We ran PET-OMat-S (machine-learned potential) on the Fe-Co-Pt compound Fe₂CoPt₂ [I4mm, no. 107] and found that its G_Hill is 65.81 GPa, its VRH Young's modulus is 177.0 GPa, its elastic tensor component C11 is 263.0 GPa, its elastic tensor component C12 is 125.4 GPa, its elastic tensor component C13 is 177.8 GPa and its elastic tensor component C33 is 229.8 GPa.
When AlB₃N₂P₂ [P3m1, no. 156] (at a pressure of 0.5 GPa) is calculated with GFN1-xTB (tight binding), the mean atomic volume is 10.1 Å³ per atom.
We ran vdW-DF on a sheet of MnBi2Te4 and found that its total magnetic moment per atom is 0.71 Bohr magnetons per atom.
When the Pd-Ag-Sn compound Pd₃Ag₃Sn₂ [Pmm2, no. 25] (-2.4% (100) biaxial strain) is calculated with DFT (r2SCAN), the d_max from Ag to its first coordination shell is 2.984 angstrom and the strain perpendicular to the (100) plane is 2.561 %.
We ran DFT (LDA) on In₂PAs [P4̄m2, no. 115] (uniaxial strain ∥ [001]: +1%) and found that its softest optical mode frequency at q = 0 (negative if unstable) is 56.83 cm⁻¹.
When YPO₄ [I4₁/amd, no. 141] (using the YAsO₄ cell parameters) is calculated with HSE06@PBE, the calculated minimum direct energy gap is 6.992 eV. When unstrained YPO4 (I41/amd) is measured, the optical gap is 8.55 eV (powder, 7 K, exciton peak in VUV luminescence excitation spectrum).
When an ultrathin sheet of NiO (nickel oxide) (uniaxial strain of +1.6% in the sheet plane, transverse to the shortest primitive vector) is calculated with hybrid DFT (HSE06), the maximum local spin moment is 1.224 μB.
We ran SevenNet-0 (machine-learned potential) on PdIn [Pm-3m] and found that its bulk modulus B is 117 GPa.
We ran HSE06@PBE on Zn2SnGeO6 [R3] (+0.75% biaxial strain in the (0001) plane) and found that its calculated minimum direct energy gap is 3.733 eV.
When Hf3S4Se2 [P-3m1] is calculated with HSEsol, the calculated energy gap is 1.29 eV.
When BN [P6̄m2, no. 187] (-1% (0001) biaxial strain) is calculated with DFT (LDA), the mean atomic volume is 8.5 Å³ per atom. In experiments on unstrained BN (F-43m), the volume is 5.91 Å³/atom (diffraction).
When Pb₄SnTe₅ (lead tin telluride) [C2/m, no. 12] (biaxially strained by +1% in the (100) plane, cell otherwise fixed) is calculated with GFN1-xTB (tight binding), the total energy per atom referenced to zero strain is 4.143 meV/atom and the mean in-plane normal stress in the tension-positive convention is 2.240 GPa.
When AlIn₂GaO₆ (aluminum indium gallium oxide) [R3, no. 146] is calculated with MACE-MPA-0+D3(BJ) (machine-learned potential), the bulk modulus B is 189 GPa.
We ran DFT (LDA) on RuCo2Al [Fm-3m] and found that its total magnetic moment per atom is 0.92 Bohr magnetons per atom.
When hexagonal GaN is calculated with DFT-PBE, the bulk modulus B is 170 GPa. Experimentally, it has a bulk modulus of 188 GPa (hexagonal).
When NiRbPO₄ [Pna2₁, no. 33] is calculated with PBE+U, the enthalpy of formation is -2.30 eV/atom.
We ran Vashishta (force field) on ZB InP (uniaxial strain ∥ [110]: -2%) (remark: without LO-TO splitting) and found that its highest Γ-point phonon frequency is 327 cm⁻¹. As measured, unstrained InP (zinc blende, F-43m) has a highest zone-centre phonon of 302 cm⁻¹ (confocal micro-Raman).
We ran DFT-PBEsol on Mg₂Zn₃O₅ (magnesium zinc oxide) [I4̄m2, no. 119] (ε = +1.5% along [001], all other strain components zero) (remark: doubtful: the differences between the cells may be largely numerical noise or rounding) and found that its hole eff. mass (directional harmonic avg.) is 0.851 m₀.
We ran optB86b-vdW on SnS₂O₆ [Pa3̄, no. 205] (remark: doubtful: it includes the strain energy of another functional's geometry) and found that its enthalpy of formation is -1.43 eV/atom.
When SnGeTe₂ [Pm, no. 6] is calculated with PET-OMat-S (machine-learned potential), the mean atomic volume is 31.3 Å³ per atom.
We ran rSCAN on a sheet of WS2 (remark: without LO-TO splitting) and found that its highest Γ-point phonon frequency is 439 cm⁻¹.
When zincblende AlN is calculated with r2SCAN+D3(BJ) (remark: doubtful), the hole eff. mass (directional harmonic avg.) is 0.689 m₀.
When La2RuAlO6 [P4/mmm] is calculated with revPBE (remark: doubtful), the maximum local spin moment is 0.489 μB.
When ZrNbNi₂Si₄ (zirconium niobium nickel silicide) [Pmmm, no. 47] is calculated with WC, the electronic density of states near the Fermi level (within about 0.2 eV) is 0.879 states/eV per atom.